| compound | space group | case | theory | work function [eV] | observed |
|---|---|---|---|---|---|
| La2MnGa6 | Fm-3m | (111) surface, 5.1 Å film | DFT-LDA | 3.6 | - |
| IrPtSi₂ | Pmn2₁ | (100)-oriented surface, film 3.5 angstroms in thickness | DFT-LDA | 4.8 | - |
| HfVS₄ | - | two-dimensional (2D) nanosheet | r²SCAN+rVV10 | 6.2 | - |
| orthorhombic perovskite SRO | - | (001)-oriented surface, film 5.5 angstroms in thickness | DFT (PBEsol) | 4.3 | SrRuO3 (perovskite, Pnma): work function = 5.2 eV |
| Ca₂AgSi | - | (010) thin film, ≈8-Å-thick layer, indices in the ordered crystal's lattice basis | PBE+rVV10L | 3.1 | - |
| CuAu | C2/m | (010) surface, 13.7 Å film | PBE+D3(BJ) | 4.7 | - |
| NiSnSb2 | R3m | (11-20) surface, 6.3 Å film | r2SCAN meta-GGA | 4.5 | - |
| NbCo₆Ge₆ | P6/mmm | (101̄1)-oriented surface, film 11.2 angstroms in thickness | DFT (PBEsol) | 4.9 | - |
| NbWTi₂O₈ | Immm | (001)-oriented surface, film 6.8 angstroms in thickness | r2SCAN meta-GGA | 4.5 | - |
| ZrTiCu₂ | P4/mmm | (110)-oriented surface, film 6.7 angstroms in thickness | DFT (PBE) | 3.9 | - |
| Y2Pd2Pb | P4/mbm | (100) surface, 11.6 Å film | optB88-vdW | 3.4 | - |
| InBi (indium bismuthide) | - | (100) thin film, about 12 Å thick, with phosphorus in place of the outermost bismuth | DFT (PBE) | 4.2 | - |
| rocksalt tin(II) telluride | Fm3̄m | (110)-oriented surface, film 11.3 angstroms in thickness | r2SCAN meta-GGA | 4.4 | SnTe (cubic, Fm-3m): work function = 5.4 eV (298 K) |
| CoCuAl₃ | P3m1 | (112̄0)-oriented surface, film 6.1 angstroms in thickness | DFT-LDA | 4.9 | - |
| B2 MgSc | - | (110)-oriented surface, film 15.1 angstroms in thickness | r2SCAN meta-GGA | 3.9 | - |
| IrCoAl₂ | Fm3̄m | (110)-oriented surface, film 6.2 angstroms in thickness | RPBE | 4.7 | - |
| TiCoNiSi₆ | I4mm | (100)-oriented surface, film 5.4 angstroms in thickness | DFT-LDA | 4.8 | - |
| ZrTiC | R3m | (112̄0)-oriented surface, film 6.4 angstroms in thickness | PW91 | 2.4 | - |
| 1T-LiTiS2 | P-3m1 | (10-10) surface, 8.8 Å film | DFT (PBE) | 4.7 | - |
| NbN (niobium mononitride) | - | (101̄0) thin film, with a thickness of about 8 Å | DFT (PBE) | 3.6 | - |
| Si₃C | R3m | (112̄0)-oriented surface, film 8.2 angstroms in thickness | DFT (PBEsol) | 4.7 | - |
| BP (boron phosphide) | - | (110) thin film, about 10 Å thick, with antimony in place of the outermost phosphorus | DFT (PBE) | 3.9 | - |
| Ca2N | R-3m | (11-20) surface, 5.4 Å film | r²SCAN+D4 | 2.4 | Ca2N (R-3m): work function = 3.5 eV (photoemission) |
| BaTl2 | P63/mmc | (10-11) surface, 8.0 Å film | DFT (PBEsol) | 3.2 | - |